First-principles data

Compound & Space group & Method & Volume [Å³ per atom] & lab value \\
\hline
GeV₃OS₄ & P3, #143 & r²SCAN+rVV10 & 16.6 & - \\
TbH₃ (terbium hydride) & Pmmn, #59 & DFT (r2SCAN) & 8.9 & - \\
Ba₂PF & Pnma, #62 & DFT (r2SCAN) & 30.0 & - \\
SnVO₃F & P2₁/c, #14 & r²SCAN+rVV10 & 11.4 & - \\
Ba₃MoS₆ (barium molybdenum sulfide) & Cmc2₁, #36 & DFT (r2SCAN) & 33.9 & - \\
BaTiAs₂ (barium titanium arsenide) & Cmce, #64 & DFT (r2SCAN) & 30.1 & - \\
intermetallic NbMn₃Al₈ & Pmmm, #47 & DFT (r2SCAN) & 14.6 & - \\
Ba₂GeO₃ & Pnma, #62 & DFT (r2SCAN) & 19.4 & - \\
V₂O₅ (vanadium oxide) & Pnma, #62 & r²SCAN+rVV10 & 12.4 & V2O5 (Pmmn): volume 12.80 Å³/atom (292 K, diffraction) \\
Al₂IrO₅ (aluminum iridium oxide) & P-3m1, #164 & DFT (r2SCAN) & 12.0 & - \\
NiTi₅P₂S₄ & Pmma, #51 & DFT (PBEsol) & 15.2 & - \\
Tl₂Se₂O₇ & P1, #1 & DFT (r2SCAN) & 18.2 & - \\
Ti₂NbCr₃Si₃ (titanium niobium chromium silicide) & Amm2, #38 & DFT (r2SCAN) & 14.4 & - \\
intermetallic Mn₂CuGa & I4/mmm, #139 & DFT (r2SCAN) & 13.7 & - \\
MgNb2N4 & P4122 & DFT (r2SCAN) & 11.8 & - \\
intermetallic YPd₃Bi₃ & Cm, #8 & r²SCAN+rVV10 & 23.6 & - \\
YSnVS₅ (yttrium tin vanadium sulfide) & P2₁/m, #11 & r²SCAN+rVV10 & 20.9 & - \\
Cs2LaF5 & Pnma & DFT (r2SCAN) & 21.8 & - \\
Ca₂YFeO₅ (calcium yttrium iron oxide) & P6₃/mmc, #194 & DFT (r2SCAN) & 13.5 & - \\
Y₉C (yttrium carbide) & C222₁, #20 & DFT (r2SCAN) & 30.7 & - \\
MnO (manganese oxide) & Pca2₁, #29 & hybrid DFT (HSE06) & 13.6 & MnO (Fm-3m): volume 10.97 Å³/atom (diffraction) \\
Ti₂SnO₅ (titanium tin oxide) & P-1, #2 & r²SCAN+rVV10 & 13.2 & - \\
Cu2FeAlO5 & P-1 & r²SCAN+U & 10.3 & - \\
Lu₂ZnO₄ (lutetium zinc oxide) & Cmc2₁, #36 & DFT (r2SCAN) & 11.9 & - \\